DFT results

Crystal  Space group  System  expt.  Theory  Calculated energy gap [eV]
Hf5NbC6  C2/m  (010) surface, 9.8 Å film  -  PBE  0.00
Y2ScInN4  I-4m2  (100) surface, 4.8 Å film  -  PBE0+D3(BJ)  2.62
orthorhombic tungsten molybdenum silicide (W<sub>2</sub>MoSi<sub>6</sub>)  C222, orthorhombic  (001) facet, 13.3 Å thin film  -  HSEsol  0.00
Na2CrO4  Cmcm  -  -  HSEsol  4.08
yttrium scandium indium nitride (Y<sub>3</sub>Sc<sub>2</sub>InN<sub>6</sub>)  -  (010)-oriented film, approximately 7 Å in thickness, {110}-oriented in the parent tetragonal frame, lanthanum in place of the outermost yttrium  -  r2SCAN  0.62
orthorhombic SnGeSi<sub>4</sub>(010)  Imm2, orthorhombic  hydrogen-terminated film, 18.0 Å thick  -  PBEsol  0.30
CsCl-type RbCl  -  -  RbCl (Fm-3m): band gap 8.3 eV  HSE06@PBE  6.44
aluminum nitride (AlN)  -  (11-20) facet, 9.4 Å thin film  bulk AlN (P63mc): band gap 6.1 eV  PBEsol  2.97
monoclinic Ge<sub>2</sub>Bi<sub>2</sub>SeTe<sub>4</sub>  Cm, monoclinic  -  -  HSE06  0.57
indium phosphide (InP)  -  (110)-oriented film, approx. thickness 8 Å, Sb instead of the outermost P  -  HSE06@PBE  1.19
monoclinic CaPbZrTiO<sub>6</sub>  Pm, monoclinic  -  -  HSE06  4.35
Ti  Fm-3m  (110) surface, 10.0 Å film  bulk Ti (P63/mmc): band gap 0 eV (a metal, no gap)  SCAN  0.00
Pd3Pt5Se8  P1  -  -  HSE06  0.66
InGaSb2  P3m1  (11-20) surface, 4.4 Å film  bulk Ga0.5In0.5Sb (alloy, F-43m): band gap 0.34 eV  PBE+D3(BJ)  1.36
SrI2  Pnma  (100) surface, 18.9 Å film  -  GLLB-SC  6.81
rhombohedral WSiC<sub>2</sub>  R3m, rhombohedral  -  -  r2SCAN  0.00
monoclinic iridium telluride (IrTe<sub>2</sub>)  C2/m, monoclinic  -  band gap 0 eV (a metal, no gap)  LDA (VWN)  0.00
rhombohedral ordered Si<sub>0.5</sub>Ge<sub>0.5</sub>  R-3m, rhombohedral  -  Si0.5Ge0.5 (alloy, amorphous): optical gap 1.45 eV (film, hydrogenated a-Si,Ge:H, about 50 at.% Ge, glow discharge, Tauc plot)  PBEsol  0.34
wurtzite GeC  P63mc  (10-10) surface, 14.0 Å film, hydrogen-capped  -  PBEsol  2.44
orthorhombic Si<sub>3</sub>GeSn<sub>2</sub>  Imm2, orthorhombic  -  -  PBE  0.00
low cristobalite (SiO<sub>2</sub>)  -  (101) facet, 8.0 Å thin film  bulk SiO2 (hexagonal, P3121): band gap 8.9 eV (direct)  HSE06@PBE  7.39
monoclinic strontium vanadium nitride (SrVN<sub>2</sub>)  P2<sub>1</sub>/c, monoclinic  (010) facet, 3.7 Å thin film  -  PBEsol  0.00
tetragonal ordered Ba<sub>0.75</sub>Sr<sub>0.25</sub>FI  I4mm, tetragonal  -  -  PBEsol  4.09
rhombohedral ordered Cd<sub>0.5</sub>Zn<sub>0.5</sub>Se(11-20)  R3m, rhombohedral  4.1 Å thin film  bulk Cd0.5Zn0.5Se (alloy, F-43m): band gap 2.1 eV (experimental value quoted from Adachi's 2009 compilation)  PBEsol  2.11